DFT results

When Nb3AsP2 (space group Cm) (Cm order with 42% unlike pairs) is calculated with GGA-PBEsol, the average volume per atom is 16.1 Å³/atom. We ran GGA-PBEsol on alpha-GeTe and found that its average volume per atom is 26.2 Å³/atom. In experiments on GeTe (Fm-3m), the volume is 26.81 Å³/atom (diffraction). When La3FeAl2O9 (space group P-3m1) is calculated with GGA-PBE, the average volume per atom is 11.5 Å³/atom. When rhombohedral CoPt₃Si₈ (space group R-3m) is calculated with GGA-PBE, the average volume per atom is 15.4 Å³/atom. We ran MACE-MPA-0 (machine-learned potential) on PbSrZr2O6 (space group Amm2) and found that its average volume per atom is 15.1 Å³/atom. When tetragonal Li₂SrTa₂S₇ (space group I4/mmm) (at 8 GPa) is calculated with PET-OMAD-S (machine-learned potential), the average volume per atom is 17.4 Å³/atom. When cubic TaCo₂Ag (space group Fm-3m) is calculated with GGA-PBE, the average volume per atom is 13.8 Å³/atom. We ran PET-OMat-S (machine-learned potential) on GeC3Si6 (space group Cm) (-1% biaxial strain in the (001) plane) and found that its average volume per atom is 14.2 Å³/atom.